DFT results

We ran r²SCAN on Au₃Cs₄F₁₃ (C2, No. 5) and found that its calculated bandgap is 2.2 eV.
We ran r²SCAN on HfCuCsTe₂Se (Cmcm, No. 63) and found that its calculated bandgap is 0.2 eV.
We ran r²SCAN on Tc₂ReO₆ (P2₁, No. 4) and found that its calculated bandgap is 0.0 eV.
We ran r²SCAN on NiRbCs₂O₃ (Amm2, No. 38) and found that its calculated bandgap is 0.8 eV.
We ran r2SCAN+rVV10 on CaC3Cl2 (P-3m1) and found that its calculated bandgap is 0.0 eV.
We ran r2SCAN0 on BaClF (Pnma, No. 62) and found that its calculated bandgap is 8.3 eV.
When Sb₂O₃ (P4₂/nmc, No. 137) is calculated with r²SCAN, the calculated bandgap is 2.4 eV. Measurements on Sb2O3 (Fd-3m) find an optical gap of 4.0 eV (roughly, for indirect transitions, at an unstated temperature, by optical measurements).
We ran r²SCAN on Cd2Mn3O8 (R-3m) and found that its calculated bandgap is 1.8 eV.
When TaKSe₃ (R3m, No. 160) is calculated with HSE, the calculated bandgap is 0.8 eV.
We ran HSE on SbPO₄ (P2₁/m, No. 11) and found that its calculated bandgap is 5.5 eV.
We ran HSE on ZrLi₂Br₄Cl₂ (C2/c, No. 15) and found that its calculated bandgap is 4.1 eV.
We ran DD-r2SCANH with spin-orbit coupling on BaSiF6 (R-3m) and found that its calculated bandgap is 13.8 eV.
We ran HSE on Rb2BiTaO6 (Fm-3m) and found that its calculated bandgap is 1.8 eV.
We ran HSE on HfRbCsF₆ (Cc, No. 9) and found that its calculated bandgap is 8.7 eV.
When Ho₅O₅Br₃Cl₂ (P4/nmm, No. 129) is calculated with HSE (remark: 4f levels left out), the calculated bandgap is 5.7 eV.
We ran HSE on TlBr₂ (I4₁/a, No. 88) and found that its calculated bandgap is 2.4 eV.
We ran GGA-PBEsol on Fe₇Nb₄Ge₆ (Im-3m, No. 229) and found that its calculated bandgap is 0.0 eV.
We ran GGA-PBE on CuBrCl₅ (P-1, No. 2) and found that its calculated bandgap is 0.4 eV.
We ran r²SCAN on YbTaB2 (Amm2) and found that its calculated bandgap is 0.0 eV.
When ScTlCs₂F₆ (I4/m, No. 87) is calculated with DD-RSH-CAM with spin-orbit coupling, the calculated bandgap is 8.2 eV.
When U₂CoO₆ (P321, No. 150) is calculated with HSE, the calculated bandgap is 3.6 eV.
When Ba2MgCl6 (Fm-3m) is calculated with r2SCAN0, the calculated bandgap is 6.6 eV.
We ran r2SCANh on Sr2ZnMoO6 (I4/m) and found that its calculated bandgap is 3.4 eV. Experimentally, it has a band gap of 2.7 eV (powder, diffuse reflectance).
When RbK2Cd3Sb3 (R32) is calculated with HSEsol, the calculated bandgap is 0.6 eV.
When BeKSbF₆ (P2₁, No. 4) is calculated with HSE, the calculated bandgap is 6.7 eV.
When Li₂Ga₂O₇B₂ (Ama2, No. 40) is calculated with r²SCAN, the calculated bandgap is 4.7 eV.
When double perovskite InBiCs₂Cl₆ is calculated with HSEsol, the calculated bandgap is 1.5 eV.
We ran HSE on AlTl₂NaF₆ (Fm-3m, No. 225) and found that its calculated bandgap is 5.6 eV.
When PbRbBr₃ (R-3, No. 148) is calculated with r2SCAN+rVV10, the calculated bandgap is 3.7 eV.
We ran PBE0 on BiCsF₆ (R-3, No. 148) and found that its calculated bandgap is 6.5 eV.
When D024 Pd₃Zr is calculated with GGA-PBE, the calculated bandgap is 0.0 eV.
When CuK₂F₅ (Pnma, No. 62) is calculated with r²SCAN, the calculated bandgap is 1.5 eV.